formula  symmetry  system  functional  result  expt.
MgMn6Sn6  P6/mmm, #191  magnetic moments reversed on every other (10-11) plane  PBE  density of states within about 0.4 eV of the Fermi level 0.741 states/eV per atom; largest spin moment on one atom 2.642 μB  MgMn6Sn6 (P6/mmm): ordered moment 2.32 μB (powder, for Mn, 2 K, neutron diffraction)
La2FeTiS6  Fm-3m, #225  P = 4.5 GPa  PBEsol  volume 18.0 Å³ per atom  -